Calculated properties

GGA-PBEsol gives rhombohedral Li2SbNbO6 (space group R-3) (uniaxial strain ε = -0.75% along [0001]) a calculated band gap of 2.86 eV.

vdW-DF-cx gives Au3Ag3Sn2 (space group Amm2) a calculated band gap of 0.00 eV.

MS2 predicts that cubic TaSi (space group Fm-3m) has a calculated band gap of 0.00 eV.

GGA-PBE gives hexagonal Na2Be3S4 (space group P-6m2) ((0001) biaxial strain, ε = +2.4%) a calculated band gap of 2.54 eV.

PBEsol0 predicts that trigonal ordered InSe0.5S0.5 (space group P3m1) (P3m1 atomic arrangement with 33% mixed pairs) has a calculated band gap of 1.77 eV.

BLYP+D3(BJ) gives zinc-blende aluminum monophosphide (space group F-43m) a calculated band gap of 1.81 eV. As measured, it has a band gap of 2.45 eV (300 K, indirect absorption edge).

PW91 predicts that hexagonal BiPd (space group P6_3/mmc) (uniaxial strain ε = +0.8% along [1-100]) has a calculated band gap of 0.00 eV. As measured, unstrained BiPd (orthorhombic, Cmc21) has a band gap of 0 eV (a metal, no gap).

rev-vdW-DF2 gives orthorhombic InB3N4 (space group Imm2) (remark: doubtful: so small a gap may close between the k-points) a calculated band gap of 0.04 eV.

vdW-DF-cx gives trigonal Zn2NBr (space group P3m1) a calculated band gap of 0.21 eV. In the lab, Zn2NBr (Pna21) shows a band gap of 3.28 eV.

HSE06 hybrid DFT predicts that monoclinic ordered GeS0.25Se0.75 (space group Pm) has a calculated band gap of 1.34 eV. As measured, GeS0.25Se0.75 (alloy, Pnma) has a band gap of 1.27 eV (nanostructure, diffuse reflectance).

GGA-PBEsol gives PdNi7Ge7Si (space group Pm) (+0.8% biaxial strain in the (001) plane) a calculated band gap of 0.00 eV.

HSE06 hybrid DFT gives spinel zinc indate a calculated band gap of 2.93 eV.